Computed values

KTaO3 (potassium metatantalate) [No. 221], temperature: 300 | DFT (r2SCAN) | lattice thermal conductivity along c at 300 K by the Boltzmann equation in r2SCAN 9.43 W/(m K); vs observed: thermal conductivity 13.1 W/(m K) (300 K)
Y4Si3H4Br4F10 [No. 2] | DFT (r2SCAN) | theoretical Kane energy of the transition across the least direct gap 4.91 eV